Computed values

Compound, Space group, Case, Theory, Remark, Result, experiment
GaAs (gallium arsenide), -, -, PBEsol, -, calculated largest Eg near the Fermi energy 0.379 eV; calculated gap between the highest occupied and lowest unoccupied levels 0.379 eV, "band gap 1.43 eV (sphalerite, at Γ)"
monoclinic UPb2TeO8, #14, -, optB88-vdW+U+SOC, -, calculated largest Eg near the Fermi energy 2.511 eV; calculated gap between the highest occupied and lowest unoccupied levels 2.511 eV, -
rhombohedral Cd2Zn5S5Se2, #160, "point defect Sb_Se (next to 1 Cd and 3 Zn), doped with 12.5% antimony", HSE06, "doubtful: a missing or small moment may come from starting with too little spin, or none", calculated largest Eg near the Fermi energy 1.215 eV; calculated gap between the highest occupied and lowest unoccupied levels 0.000 eV; net μ_spin per cell 0.000 μB; largest local spin magnetic moment μ_spin 0.000 μB, -
scheelite-type calcium molybdate, -, "point defect Gd_Ca, substituted fraction x = 1/4", HISS, -, calculated largest Eg near the Fermi energy 3.671 eV; calculated gap between the highest occupied and lowest unoccupied levels 0.600 eV; net μ_spin per cell 8 μB; largest local spin magnetic moment μ_spin 6.897 μB, "undoped CaMoO4 (tetragonal scheelite, I41/a): band gap 3.79 eV (powder, UV-vis diffuse reflectance)"
rhombohedral SrB2PtO6, #148, -, HSE06, -, calculated largest Eg near the Fermi energy 4.120 eV; calculated gap between the highest occupied and lowest unoccupied levels 4.120 eV, -
orthorhombic ordered Mg0.25Hg0.75Se0.5Te0.5, #25, "point defect Te_Hg⁰ (next to 4 Se), supercell size: 32 atoms", HSE06, -, calculated largest Eg near the Fermi energy 0.809 eV; calculated gap between the highest occupied and lowest unoccupied levels 0.809 eV, -
MgCd3Hg2Te6, P1, "In substituting for Hg (site 1 of 2), 1 in 4", HSE06, -, calculated largest Eg near the Fermi energy 0.770 eV; calculated gap between the highest occupied and lowest unoccupied levels 0.000 eV, -
GaAl5As4Sb2, P2, "Sn substituting for Al (site 1 of 3), 1 in 10", PBEsol+D3(BJ), -, calculated largest Eg near the Fermi energy 0.273 eV; calculated gap between the highest occupied and lowest unoccupied levels 0.000 eV, -
trigonal ordered In0.125Ga0.5Al0.375Se, #156, -, rVV10, -, calculated largest Eg near the Fermi energy 0.636 eV; calculated gap between the highest occupied and lowest unoccupied levels 0.636 eV, -
tetragonal Sn3GeSi2, #119, "point defect Sn_i⁰, supercell size: 30 atoms", HSE06, -, calculated largest Eg near the Fermi energy 0.653 eV; calculated gap between the highest occupied and lowest unoccupied levels 0.653 eV, -
rhombohedral BaB2GeO6, #148, "point defect Al_B, doped with 12.5% aluminum", r2SCAN+D3(BJ), -, calculated largest Eg near the Fermi energy 4.731 eV; calculated gap between the highest occupied and lowest unoccupied levels 4.731 eV, -
Ag3AsS4, Pmn21, "Se substituting for Ag (site 2 of 2), 1 in 12", HSE06, -, calculated largest Eg near the Fermi energy 1.249 eV; calculated gap between the highest occupied and lowest unoccupied levels 1.249 eV; net μ_spin per cell 1 μB; largest local spin magnetic moment μ_spin 0.329 μB, -